DFT results

Q: What does r2SCAN give for the Zr-Ru-Ga compound Zr6Ru7Ga16 (space group Fm-3m)?
A: The calculated electronic band gap is 0.0 eV.

Task: estimate the HSE06 result for Sc2OS2 (space group C2/m).
Answer: calculated electronic band gap 2.5 eV

Task: estimate the HSE06 result for high-temperature hexagonal barium aluminum oxide.
Answer: calculated electronic band gap 5.6 eV
In the lab, BaAl2O4 (P63) shows an optical gap of 6.5 eV (roughly, at 10 K, by ultraviolet excitation spectroscopy, on a powder).

Q: What does r2SCAN give for full-Heusler GaHfPd2?
A: The calculated electronic band gap is 0.0 eV.

Task: estimate the HSE06 result for tetragonal KN3 (space group I4/mcm).
Answer: calculated electronic band gap 5.5 eV

Task: estimate the HSE06 result for (CH7N4)(N2SO2F5) (space group P-1).
Answer: calculated electronic band gap 5.1 eV

Q: What does HSE06 give for hexagonal GaInO3?
A: The calculated electronic band gap is 3.3 eV.
In experiments on GaInO3 (β-Ga2O3 type, C2/m), the band gap is 3.3 eV (approximate).

Q: What does HSE06 give for the calcium bismuth manganese oxide Ca2BiMnO6 (space group P2_1/c)?
A: The calculated electronic band gap is 1.4 eV.

Task: estimate the r2SCAN result for the cobalt gallium germanide Co4GaGe3 (space group R3).
Answer: calculated electronic band gap 0.0 eV

Q: What does HSE06 give for the lithium calcium antimonide Li4CaSb2 (space group R-3m)?
A: The calculated electronic band gap is 1.2 eV.

Task: estimate the HSE06 result for the cesium sodium sulfide CsNaS (space group P4/nmm).
Answer: calculated electronic band gap 3.5 eV

Task: estimate the HSE06 result for Sr2AuSb (space group Fm-3m).
Answer: calculated electronic band gap 0.8 eV

Task: estimate the r2SCAN result for B2 CuPd (space group Pm-3m).
Answer: calculated electronic band gap 0.0 eV
Experiment gives CuPd (Pm-3m) a band gap of 0 eV (metallic, no gap).

Task: estimate the HSE06 result for the calcium uranium arsenide Ca3UAs4 (space group I4/mmm).
Answer: calculated electronic band gap 1.0 eV

Q: What does HSE06 give for SrBaNBr (space group R-3m)?
A: The calculated electronic band gap is 2.4 eV.

Q: What does r2SCAN give for MgPd (space group P4/mmm)?
A: The calculated electronic band gap is 0.0 eV.